DFT results

Na₂V₂Br₅Cl in Amm2 | r2SCAN+rVV10 (remark: not the ground state) | magnetic moment 0.60 μB/atom
SrGa₄O₇ in C2/c | HSE06+BSE | refractive index at 589 nm with excitons 1.834
α-tin monosulfide, [001] axis strained uniaxially by +1% | DFT-PBEsol (remark: doubtful: it relaxed to a cell whose proportions differ from the given one's by over 8%) | volume 23.6 Å³/atom [experiment: unstrained SnS (Pnma): volume 24.31 Å³/atom (diffraction)]
HfRuIrTl in F-43m, on the lattice of HfRuIrAl | WC | calculated band gap 0.00 eV
CaB2HfO6 in R-3c, -3.6% biaxial strain in the (0001) plane | DFT-r2SCAN | strain normal to the (0001) plane 3.820 %
Heusler YAg₂In | OFR2 | density of states within about 0.4 eV of the Fermi level 0.357 states/eV per atom
Hf₄AsGeN₂ in P6̄m2, keeping the Hf₄AuGeN₂ lattice | WC | density of states within about 0.2 eV of the Fermi level 0.364 states/eV per atom
TiVSi2 in Pmn21 | DFT-r2SCAN | volume 13.8 Å³/atom
WV3N4 in Pmm2 | DFT-PBEsol | lowest optical phonon at the zone centre (negative if imaginary) 222.6 cm⁻¹ | electron-phonon coupling constant λ 0.131 | electrons' mean free path at 300 K 17.47 nm
LaRh₂Si₂C in I4/mmm, keeping the LaRh₂Si₂N lattice | DFT-r2SCAN | density of states within about 0.2 eV of the Fermi level 0.404 states/eV per atom
C₅N₄ in R3c | PBEsol+D3(BJ) | volume 13.4 Å³/atom
CaTlAlS₄ in Cmcm | DFT-PBEsol | shear modulus (Hill average) 13.70 GPa | Young's modulus (Hill average) 37.83 GPa | Poisson's ratio (Hill average) 0.381 | longitudinal speed of sound in a polycrystal 4.254 km/s | transverse speed of sound in a polycrystal 1.866 km/s
WMo₂C₃ in Cm | DFT-r2SCAN | lattice constant a 7.572 Å | lattice constant b 2.911 Å | lattice constant c 5.781 Å | density 10.99 g/cm³ | mean distance to the nearest neighbour 2.191 Å | β of the conventional cell 102.5 °
HfSnPtS6 in P3m1 | r2SCAN+D3(BJ) | formation energy -1.00 eV/atom
W₂SnP in P4mm | r2SCAN+rVV10 | density of states within about 0.2 eV of the Fermi level 0.494 states/eV per atom | mean Fermi velocity 4.130 10⁵ m/s
Cs₂RbZn₃H₉ in R3̄m | DFT-PBEsol (remark: without LO-TO splitting) | highest zone-center phonon 1255 cm-1